DFT (LDA) run on MgS [F-43m] finished: Poisson's ratio (Hill) = 0.364, longitudinal wave velocity of the polycrystalline aggregate = 6.264 km/s, transverse elastic wave velocity in the polycrystal = 2.896 km/s, elastic-constant Debye temperature TD = 344.1 K
DFT-PBE run on SnGe7 [No. 215] finished: Poisson's ratio (Hill) = 0.213, empirical-model Hv = 5.823 GPa, longitudinal wave velocity of the polycrystalline aggregate = 4.547 km/s, transverse elastic wave velocity in the polycrystal = 2.745 km/s, elastic-constant Debye temperature TD = 307.2 K
rev-vdW-DF2 run on YAl2 [Fd-3m] finished: Poisson's ratio (Hill) = 0.203, longitudinal wave velocity of the polycrystalline aggregate = 6.397 km/s, transverse elastic wave velocity in the polycrystal = 3.907 km/s, elastic-constant Debye temperature TD = 471.2 K [measured: Debye temperature = 289 K (MgCu2 type, from Bloch-Grüneisen fit to resistivity, Bloch-Grüneisen resistivity fit)]
DFT-PBE run on Tl [No. 229] finished: Poisson's ratio (Hill) = 0.401, longitudinal wave velocity of the polycrystalline aggregate = 1.766 km/s, transverse elastic wave velocity in the polycrystal = 0.718 km/s, elastic-constant Debye temperature TD = 76.72 K [measured: Tl (P63/mmc): longitudinal speed of sound = 1630 m/s (293 K), transverse speed of sound = 480 m/s; Tl (phase not stated): Debye temperature = 94 K (18.36 K, calorimetric); Tl (α-Tl, hcp, P63/mmc): Poisson's ratio = 0.45]
DFT-PBEsol run on L12 TiPt3 [No. 221] finished: Poisson's ratio (Hill) = 0.297, longitudinal wave velocity of the polycrystalline aggregate = 4.953 km/s, transverse elastic wave velocity in the polycrystal = 2.662 km/s, elastic-constant Debye temperature TD = 360.4 K
PBE+SOC run on Cd [Fm-3m] finished: Poisson's ratio (Hill) = 0.444 [measured: Cd (hexagonal, P63/mmc): Poisson's ratio = 0.3 (polycrystal)]
DFT-r2SCAN run on Ge finished: Poisson's ratio (Hill) = 0.199, empirical-model Hv = 8.323 GPa, longitudinal wave velocity of the polycrystalline aggregate = 5.275 km/s, transverse elastic wave velocity in the polycrystal = 3.235 km/s, elastic-constant Debye temperature TD = 374.4 K [measured: Poisson's ratio = 0.27 (298 K), microindentation hardness = 7.644 GPa, longitudinal speed of sound = 5.41 km/s, transverse speed of sound = 3.207 km/s (cubic, 0 K), Debye temperature = 370 K (diamond)]
PBEsol+D3(BJ) run on rock-salt AgI finished: Poisson's ratio (Hill) = 0.366, longitudinal wave velocity of the polycrystalline aggregate = 3.191 km/s, transverse elastic wave velocity in the polycrystal = 1.466 km/s, elastic-constant Debye temperature TD = 167.0 K [measured: AgI (B3, F-43m): transverse speed of sound = 0.86 km/s (polycrystal); AgI (phase not stated): longitudinal speed of sound = 2.29 km/s (298 K); AgI (zinc-blende, F-43m): Debye temperature = 130 K (approximate rounded value, literature scatter up to 20%); AgI (β, P63mc): Poisson's ratio = 0.4]
DFT-PBEsol run on cubic perovskite CsSnBr3 finished: Poisson's ratio (Hill) = 0.318, longitudinal wave velocity of the polycrystalline aggregate = 2.886 km/s, transverse elastic wave velocity in the polycrystal = 1.491 km/s, elastic-constant Debye temperature TD = 147.1 K
rev-vdW-DF2 run on B2 ScAl [Pm-3m] finished: Poisson's ratio (Hill) = 0.280
DFT-PBEsol run on Hf3ZrC4 [Pm-3m], on the lattice of Hf3TaC4 finished: Poisson's ratio (Hill) = 0.218, longitudinal wave velocity of the polycrystalline aggregate = 6.935 km/s, transverse elastic wave velocity in the polycrystal = 4.166 km/s, elastic-constant Debye temperature TD = 602.1 K
AM05 run on cubic Laves phase CaPd2 finished: Poisson's ratio (Hill) = 0.317, longitudinal wave velocity of the polycrystalline aggregate = 4.738 km/s, transverse elastic wave velocity in the polycrystal = 2.451 km/s, elastic-constant Debye temperature TD = 310.2 K
DFT-r2SCAN run on VFeSb [No. 216] finished: Poisson's ratio (Hill) = 0.326, longitudinal wave velocity of the polycrystalline aggregate = 5.796 km/s, transverse elastic wave velocity in the polycrystal = 2.943 km/s, elastic-constant Debye temperature TD = 390.7 K
DFT-r2SCAN run on L12 YAl3 finished: Poisson's ratio (Hill) = 0.170, longitudinal wave velocity of the polycrystalline aggregate = 6.848 km/s, transverse elastic wave velocity in the polycrystal = 4.317 km/s, elastic-constant Debye temperature TD = 529.4 K
DFT-PBEsol run on B1 ScN finished: Poisson's ratio (Hill) = 0.190, longitudinal wave velocity of the polycrystalline aggregate = 9.980 km/s, transverse elastic wave velocity in the polycrystal = 6.174 km/s, elastic-constant Debye temperature TD = 908.0 K [measured: Debye temperature = 721 K]
DFT (LDA) run on Ca6BiPbN2 [No. 225] finished: Poisson's ratio (Hill) = 0.190, longitudinal wave velocity of the polycrystalline aggregate = 4.872 km/s, transverse elastic wave velocity in the polycrystal = 3.014 km/s, elastic-constant Debye temperature TD = 352.2 K
GFN1-xTB (tight binding) run on TiGeSi4N8 [No. 216] finished: Poisson's ratio (Hill) = 0.228, longitudinal wave velocity of the polycrystalline aggregate = 9.227 km/s, transverse elastic wave velocity in the polycrystal = 5.476 km/s, elastic-constant Debye temperature TD = 857.6 K
DFT-PBEsol run on cubic perovskite YAlO3 finished: Poisson's ratio (Hill) = 0.222, longitudinal wave velocity of the polycrystalline aggregate = 8.679 km/s, transverse elastic wave velocity in the polycrystal = 5.191 km/s, elastic-constant Debye temperature TD = 795.1 K, hole effective mass mh* harmonically averaged over directions = 0.725 m_0 [measured: YAlO3 (Pnma): longitudinal speed of sound = 8.13 km/s (at room temperature, from the elastic moduli and density); YAlO3 (perovskite structure, Pnma): transverse speed of sound = 4.57 km/s (polycrystal)]
DFT-PBE run on GeTiO3 [Pm-3m] finished: Poisson's ratio (Hill) = 0.300, longitudinal wave velocity of the polycrystalline aggregate = 7.814 km/s, transverse elastic wave velocity in the polycrystal = 4.174 km/s, elastic-constant Debye temperature TD = 612.0 K
WC run on Cs2IBr [No. 225] finished: Poisson's ratio (Hill) = 0.287, longitudinal wave velocity of the polycrystalline aggregate = 2.303 km/s, transverse elastic wave velocity in the polycrystal = 1.258 km/s, elastic-constant Debye temperature TD = 120.4 K
DFT-PBE run on spinel CdAl2O4 [Fd-3m] finished: Poisson's ratio (Hill) = 0.327, longitudinal wave velocity of the polycrystalline aggregate = 7.265 km/s, transverse elastic wave velocity in the polycrystal = 3.685 km/s, elastic-constant Debye temperature TD = 555.0 K
r2SCAN+SOC run on cubic ReO3 finished: Poisson's ratio (Hill) = 0.279, longitudinal wave velocity of the polycrystalline aggregate = 7.788 km/s, transverse elastic wave velocity in the polycrystal = 4.314 km/s, elastic-constant Debye temperature TD = 606.2 K [measured: Poisson's ratio = 0.235 (cubic, 293 K, Hill average from single-crystal elastic constants, resonance), Debye temperature = 460 K (ReO3 type, calorimetric, from low-temperature specific heat)]
DFT-PBE run on Li3SbS4 [No. 215] finished: Poisson's ratio (Hill) = 0.242, longitudinal wave velocity of the polycrystalline aggregate = 3.016 km/s, transverse elastic wave velocity in the polycrystal = 1.760 km/s, elastic-constant Debye temperature TD = 188.4 K
DFT-PBEsol run on NaCu2 [No. 227] finished: Poisson's ratio (Hill) = 0.272, longitudinal wave velocity of the polycrystalline aggregate = 4.694 km/s, transverse elastic wave velocity in the polycrystal = 2.626 km/s, elastic-constant Debye temperature TD = 352.8 K
AM05 run on Mg [Fm-3m] finished: Poisson's ratio (Hill) = 0.303, longitudinal wave velocity of the polycrystalline aggregate = 5.836 km/s, transverse elastic wave velocity in the polycrystal = 3.104 km/s, elastic-constant Debye temperature TD = 365.1 K [measured: Mg (P63/mmc): Poisson's ratio = 0.291, longitudinal speed of sound = 5.74 km/s, transverse speed of sound = 3.05 km/s (drawn, annealed), Debye temperature = 400 K (calorimetric, low-temperature limit)]
DFT-PBEsol run on MnZn [No. 221] (remark: doubtful) finished: Poisson's ratio (Hill) = 0.365
DFT-r2SCAN run on BaSe [No. 225], cell parameters taken from BaS finished: Poisson's ratio (Hill) = 0.302, longitudinal wave velocity of the polycrystalline aggregate = 4.213 km/s, transverse elastic wave velocity in the polycrystal = 2.245 km/s, elastic-constant Debye temperature TD = 231.5 K
DFT-r2SCAN run on CSiO4 [No. 216] finished: Poisson's ratio (Hill) = 0.324, longitudinal wave velocity of the polycrystalline aggregate = 11.65 km/s, transverse elastic wave velocity in the polycrystal = 5.951 km/s, elastic-constant Debye temperature TD = 838.8 K
DFT-PBE run on MgO finished: Poisson's ratio (Hill) = 0.188, longitudinal wave velocity of the polycrystalline aggregate = 9.453 km/s, transverse elastic wave velocity in the polycrystal = 5.857 km/s, elastic-constant Debye temperature TD = 905.5 K [measured: Poisson's ratio = 0.18 (298 K), longitudinal speed of sound = 9.708 km/s (rock salt, 298 K, Hill average from single-crystal constants, ultrasonic pulse), transverse speed of sound = 6.05 km/s (Voigt-Reuss-Hill average of measured elastic constants), Debye temperature = 946 K (periclase, single crystal)]
revPBE+D3(BJ) run on cubic CsPbBr3 [No. 221] finished: Poisson's ratio (Hill) = 0.294, longitudinal wave velocity of the polycrystalline aggregate = 2.691 km/s, transverse elastic wave velocity in the polycrystal = 1.455 km/s, elastic-constant Debye temperature TD = 138.6 K
DFT-PBEsol run on BaTaSbO6 [F-43m] finished: Poisson's ratio (Hill) = 0.245, longitudinal wave velocity of the polycrystalline aggregate = 7.048 km/s, transverse elastic wave velocity in the polycrystal = 4.093 km/s, elastic-constant Debye temperature TD = 562.0 K
DFT-PBEsol run on Cs2AgGaF6 [No. 225] finished: Poisson's ratio (Hill) = 0.375, longitudinal wave velocity of the polycrystalline aggregate = 3.565 km/s, transverse elastic wave velocity in the polycrystal = 1.593 km/s, elastic-constant Debye temperature TD = 209.0 K